Benchmark for C12A7 electride (Ca6Al7O16)

Volume. Calculations give 14.78 Å³/atom with r²SCAN+rVV10 and 14.88 Å³/atom with r2SCAN meta-GGA. In the lab it is 14.79 Å³/atom (diffraction).